First-principles data

TiPb2S3Se3 in P3m1, on the lattice of TiSn2S3Se3 | SCAN | electronic DOS in a window of about ±0.2 eV centered on the Fermi energy 0.199 states/eV per atom
fluorite-type Al2Pt | r2SCAN+rVV10 | atomic volume 17.0 A^3/atom [expt.: volume 17.20 Å³/atom (diffraction)]
K3RbSeTe in R3m, No. 160 | DFT (LDA) (remark: doubtful) | orientationally averaged effective hole mass (harmonic average) 3.765 mₑ
LaPdPt4 in Cmmm, No. 65 | DFT (r2SCAN) | volumetric mass density 15.23 g/cc | average nearest-neighbor distance ⟨dNN⟩ 2.766 Å | length of lattice vector a 5.408 Å | b-axis lattice constant 9.392 Å | unit cell dimension c 4.404 Å | average distance from the Pt site to its first coordination shell 2.810 Å
GaAl3AsSb3 in R3m | PET-OMAD-S (machine-learned potential) | lowest zone-center optical phonon frequency (negative if imaginary) 38.44 1/cm
Al2BiSe in R-3m, No. 166 | PET-MAD-S 1.6 (machine-learned potential) | bulk modulus B 65 GPa
Cu2Al2SeSTe2 in C2 | hybrid DFT (HSE06) (remark: doubtful: it includes the strain energy of another functional's geometry) | alloy formation enthalpy from the I212121 parent compounds CuAlSTe and CuAlSeTe -1.143 meV atom⁻¹
Cu2GaSc in P4/mmm, No. 123 | hybrid DFT (HSE06) | formation energy from the elements -0.22 eV/atom
InAlGa2P2Bi2 in Amm2 | DFT (r2SCAN) | atomic volume 27.1 A^3/atom
LaSiZr in P4/nmm, No. 129 | PET-OMAD-S (machine-learned potential) | lowest zone-center optical phonon frequency (negative if imaginary) 88.25 1/cm
TiZn3 in P4/mmm, No. 123 | DFT (r2SCAN) (remark: doubtful) | mean magnitude of the group velocity on the Fermi surface 5.276 10⁵ m/s
PtNiSi2 in Pmn21 | MS-PBEl (remark: doubtful: it includes the strain energy of another functional's geometry) | formation energy from the elements -0.55 eV/atom
B3CLa2 in Imm2, No. 44 | optB88-vdW | electronic DOS in a window of about ±0.2 eV centered on the Fermi energy 0.370 states/eV per atom
AgBaGaZn2 in Imm2, No. 44, at 1 GPa | DFT (LDA) | calculated energy band gap 0.00 eV
Al4Ir in R-3m, No. 166 | DFT (r2SCAN) | electronic DOS in a window of about ±0.2 eV centered on the Fermi energy 0.391 states/eV per atom
Cd2F6Sr in P-31m, No. 162 | vdW-DF3-opt2 | orientationally averaged effective hole mass (harmonic average) 3.424 mₑ | GH 18.34 GPa | aggregate Young's modulus Y (VRH) 49.73 GPa | c11 97.65 GPa | c12 60.82 GPa
BaSrPd2Al4 in Amm2 | DFT-PBEsol (remark: without LO-TO splitting) | highest Γ-point phonon frequency 314 1/cm
Br6LiNaSn2 in R3, No. 146 | PET-OMat-S (machine-learned potential) | atomic volume 32.9 A^3/atom
Cd3S2Te2Zn in P3m1, No. 156, at 6 GPa | Stillinger-Weber (force field) | atomic volume 25.4 A^3/atom
LaAu2Ag2 in I4/mmm | hybrid DFT (HSE06) | atomic volume 22.4 A^3/atom
wurtzite SZn, -1% biaxial strain in the (10-10) plane | CHGNet 0.3.0+D3(BJ) (machine-learned potential) | atomic volume 19.4 A^3/atom [expt.: unstrained SZn (P63mc): volume 19.81 Å³/atom (diffraction)]
RhW in Pmma, No. 51, +1.2% biaxial strain in the (010) plane | DFT (r2SCAN) | longest Rh–neighbour distance in the first coordination sphere 2.809 Å | perpendicular strain ε⊥ along the (010) normal -0.610 %
Rb2MnGeS4 in I-42m | hybrid DFT (HSE06) | volumetric mass density 3.350 g/cc | average nearest-neighbor distance ⟨dNN⟩ 2.525 Å | length of lattice vector a 8.057 Å | unit cell dimension c 6.518 Å | average nearest-neighbor distance at the 4-coordinate Ge site 2.237 Å
HgTe2Zn in R3m, No. 160 | hybrid DFT (HSE06) | calculated min. direct gap 0.677 eV
Se3SnZn in R-3, No. 148 | DFT (r2SCAN) (remark: doubtful) | direction-averaged optical dielectric constant 8.355 | zero-frequency electronic refractive index (directional average) 2.890
YHf2TaO8 in I-4m2 | r2SCAN+D3(BJ) (remark: doubtful) | orientationally averaged effective hole mass (harmonic average) 2.405 mₑ
L12 AgPt3, +1% uniaxial strain along [110] | DFT (r2SCAN) | lowest zone-center optical phonon frequency (negative if imaginary) 116.5 1/cm
MgO8P2Sn in C2/m, No. 12 | r2SCAN+rVV10 (remark: doubtful) | orientationally averaged effective hole mass (harmonic average) 1.997 mₑ
BaAuMg2Si in I4mm | DFT (r2SCAN) | formation energy from the elements -0.54 eV/atom
CaSSrTe in R3m, No. 160 | DFT (r2SCAN) | formation energy from the elements -2.18 eV/atom
CaGa2O7Sb2 in R32, No. 155 | DFT-PBEsol (remark: without LO-TO splitting) | highest Γ-point phonon frequency 849 1/cm
Cl4I4PbSn3 in P1, No. 1 | r2SCAN+rVV10 | electron effective mass 0.45 mₑ